DFT results

formula; space group; system; theory; remark; result; measured
NbTaP2; P-6m2, #187; -; PET-OMAD-S (machine-learned potential); -; average volume per atom 15.7 Å³ per atom; -
CuLaSbCl; R3m, #160; -; PET-MAD-S 1.6 (machine-learned potential); -; formation energy per atom -0.78 eV atom⁻¹; -
zinc-blende ZnSe; -; ε_biax = +2.4% in the (001) plane; PBEsol; doubtful; εs 10.7; unstrained ZnSe (zincblende, F-43m): static permittivity = 9.2
Zn2Mg2TeSe3; Fmm2, #42; ε_biax = +1.5% in the (001) plane; PBE; -; "directional harmonic mean hole mass ⟨1/mh*⟩⁻¹ 0.334 m₀; strain-induced change in total energy 1.912 meV atom⁻¹; average in-plane stress (tensile positive) 0.778 GPa"; -
CoFeB2; I-4m2, #119; -; WC; -; net magnetization 0.40 μB per atom; -
HfSSe; P3m1, #156; -; PET-MAD-S 1.6+D3(BJ) (machine-learned potential); without LO-TO splitting; maximum zone-center phonon frequency (no LO-TO splitting) 302 cm⁻¹; -
VWS4; P-6m2, #187; ε_[1-100] = -0.5%, uniaxial; PBE; -; net magnetization 0.13 μB per atom; -
Al3PAsSb; P3m1, #156; -; HSE06; -; calculated smallest valence-to-conduction band gap at the same k-point 1.430 eV; -
Ba2CoVO6; P-3m1; -; PBE+U; -; formation energy per atom -2.54 eV atom⁻¹; -
zinc-blende gallium phosphide; F-43m, #216; -; GFN1-xTB (tight binding); -; average volume per atom 22.5 Å³ per atom; volume = 20.24 Å³/atom (diffraction)
molybdenum mononitride; P63/mmc, #194; applied [11-20]–[1-100] shear of +4.5%; WC; -; average DOS within approximately ±0.2 eV of the Fermi level 0.400 states/eV per atom; -
Cd3GaN; Pm-3m; -; PBEsol; -; lowest ω_opt(Γ) (< 0 if imaginary) -36.12 cm⁻¹; -
cubic strontium fluoride; -; -; B3LYP; -; calculated smallest valence-to-conduction band gap at the same k-point 9.444 eV; -
PbGeSi14; P-42m, #111; -; rSCAN; doubtful: the gap is so narrow that the bands may be inverted; directional harmonic mean hole mass ⟨1/mh*⟩⁻¹ 0.191 m₀; -
wurtzite copper(I) iodide; -; ε_[0001] = +2%, uniaxial; AM05; doubtful; uniaxial stress (+ tensile, − compressive) 1.383 GPa; -
GaBN2; Pmm2, #25; -; HSE06; -; calculated bandgap 3.68 eV; -